First-principles data

We ran PET-OMat-S (machine-learned potential) on HfMoWN3 (space group Imm2) (at 5 GPa) and found that its volume is 11.1 Å³ per atom.
When BaIr2BAs (space group I4mm) is calculated with MS-B86bl, the volume is 19.3 Å³ per atom.
When orthorhombic TiNb2TaSi4 (space group Pmm2) is calculated with r2SCAN (remark: doubtful: it relaxed to a cell whose proportions differ from the given one's by over 8%), the volume is 15.5 Å³ per atom.
Measurements on ZnSe (F-43m) find a volume of 22.55 Å³/atom (diffraction). When hexagonal zinc selenide (space group P63mc) (initialized in form 1 of P63mc) is calculated with r2SCAN, the volume is 22.7 Å³ per atom.
We ran CHGNet 0.3.0 (machine-learned potential) on triclinic Fe8Pt6CoPd (space group P-1) (15 GPa) and found that its volume is 12.1 Å³ per atom.
We ran PBEsol on Sc2TeS (space group R3m) and found that its volume is 20.3 Å³ per atom.
When tetragonal SrLa2Te2F4 (space group I4/mmm) (uniaxially strained by -1% along [001]) is calculated with r2SCAN, the volume is 21.1 Å³ per atom.
We ran SevenNet-0 (machine-learned potential) on Mg4Pt2GaSn (space group P-6m2) (-0.5% uniaxial strain along [1-100]) and found that its volume is 19.0 Å³ per atom.
We ran r2SCAN on tetragonal BaCaSn2O6 (space group P4/mmm) and found that its volume is 13.6 Å³ per atom.
When hexagonal Ba2TlPCl2 (space group P-6m2) (+4.5% equibiaxial strain in (0001)) is calculated with r2SCAN, the volume is 37.1 Å³ per atom.
We ran r2SCAN on monoclinic TiMo2Si3Ge3 (space group C2) (uniaxially strained by +1.2% along [010]) and found that its volume is 14.5 Å³ per atom.
When monoclinic C14H24Ge2 (space group C2/m) (4 GPa) is calculated with PET-MAD-S 1.6+D3(BJ) (machine-learned potential), the volume is 8.1 Å³ per atom.
When TiMo3 (space group Fm-3m) (at 5 GPa) is calculated with vdW-DF2, the volume is 16.3 Å³ per atom.
When tetragonal Ta5Cr4 (space group I4/mmm) is calculated with PBEsol, the volume is 14.8 Å³ per atom.
As measured, USi3 (Pm-3m) has a volume of 16.44 Å³/atom (diffraction). We ran r2SCAN+rVV10 on USi3 (space group Pm-3m) and found that its volume is 16.0 Å³ per atom.
We ran r2SCAN+rVV10 on YW4Cu3O12 (space group Im-3) and found that its volume is 10.8 Å³ per atom.
When orthorhombic arsenic trifluoride (space group Ama2) is calculated with MACE-MPA-0+D3(BJ) (machine-learned potential) (remark: doubtful: it relaxed to a cell whose proportions differ from the given one's by over 8%), the volume is 18.1 Å³ per atom.
When tetragonal Ti3HfCN3 (space group P4/mmm) (uniaxially strained by +3% along [110]) is calculated with HSE06, the volume is 10.3 Å³ per atom.
When CuWS4 (space group P2/c) (at 2 GPa) is calculated with WC, the volume is 16.5 Å³ per atom.
We ran GFN1-xTB (tight binding) on monoclinic GaAl4BP6 (space group Cm) (uniaxially strained by +3% along [010]) and found that its volume is 20.2 Å³ per atom.
In the lab, unstrained InP (F-43m) shows a volume of 25.41 Å³/atom (diffraction). We ran GAM on rock-salt indium phosphide (space group Fm-3m) (uniaxially strained by +1.6% along [110]) and found that its volume is 21.9 Å³ per atom.
We ran r2SCAN on fergusonite gadolinium niobate (+3% equibiaxial strain in (001)) and found that its volume is 13.0 Å³ per atom.
We ran MACE-MPA-0 (machine-learned potential) on Mn6B2Si (space group Immm) (-2.4% biaxial strain in the (100) plane) and found that its volume is 9.5 Å³ per atom.
When hexagonal Pt2In (space group P63/mmc) (-2% equibiaxial strain in (0001)) is calculated with MS0, the volume is 16.0 Å³ per atom.